DFT results

crystal & symmetry & system & measured & functional & remark & V/N [Å³/atom] \\
\hline
Ti2Sn & P63/mmc & -3% biaxial strain in the (0001) plane & unstrained Ti2Sn (P63/mmc): volume = 17.81 Å³/atom (diffraction) & HSE06 & - & 17.1 \\
ScRu$_{2}$Ga & Fm$\bar{3}$m & - & - & PET-OMAD-S (machine-learned potential) & - & 14.5 \\
CaFeOS & P2$_{1}$ & -2.4% biaxial strain in the (100) plane & unstrained CaFeOS (P63mc): volume = 17.29 Å³/atom (293 K, diffraction) & PET-OMat-S+D3(BJ) (machine-learned potential) & - & 17.5 \\
theta-aluminium oxide & C2/m & +1% biaxial strain in the (001) plane & unstrained Al2O3 (C2/m): volume = 9.37 Å³/atom (diffraction) & r2SCAN & - & 9.5 \\
Cr$_{5}$Cu & P2/m & - & - & r2SCAN+rVV10 & - & 11.3 \\
CaZnAl$_{4}$ & F$\bar{4}$3m & - & - & r2SCAN & - & 19.5 \\
MgYRh4 & F-43m & - & - & TM & - & 16.7 \\
MnFe$_{3}$ & Pm$\bar{3}$m & - & - & r2SCAN & doubtful & 10.0 \\
InGaS$_{2}$ & R3m & - & - & LDA & - & 22.7 \\
Cr$_{4}$Ru & I4/m & +1% biaxial strain in the (001) plane & - & MS-PBEl & - & 11.9 \\
cubic gallium(III) nitride & - & -2% biaxial strain in the (110) plane & unstrained GaN (P63mc): volume = 11.52 Å³/atom (diffraction) & rMS-RPBEl & - & 11.2 \\
Hf$_{5}$InPt$_{4}$ & C2/m & - & - & HSE06 & - & 21.1 \\
Ba$_{4}$TeSe$_{3}$ & R$\bar{3}$m & - & - & PBEsol & - & 36.7 \\
Ag$_{2}$HgSnS$_{3}$Se & Cm & - & - & r2SCAN & - & 25.5 \\
YZrBi & I4/mmm & - & - & TM & - & 26.0 \\
magnesia (MgO) & - & - & volume = 9.28 Å³/atom (77 K, diffraction) & PET-OMAD-S (machine-learned potential) & - & 9.4 \\
Sr2AsCl & R-3m & - & - & PBEsol & - & 30.1 \\
Ti$_{4}$RuPd & P4/mmm & -1% biaxial strain in the (001) plane & - & PBEsol & - & 15.0 \\
Mg3HgTe4 & P-43m & - & - & BLYP & - & 36.8 \\
CsGaS2 & C2 & - & CsGaS2 (C2/c): volume = 30.83 Å³/atom (diffraction) & PET-OMAD-S (machine-learned potential) & - & 33.6 \\
ZrHfNbN$_{3}$ & P3m1 & -1.5% biaxial strain in the (0001) plane & - & LDA & - & 10.8 \\
V$_{4}$Cr$_{3}$Fe & C2 & - & - & HSE06 & - & 11.8 \\
InGaAsSb & R3m & - & - & r2SCAN & - & 28.9 \\
Hf$_{3}$Rh & Fm$\bar{3}$m & - & - & MS2 & - & 18.6 \\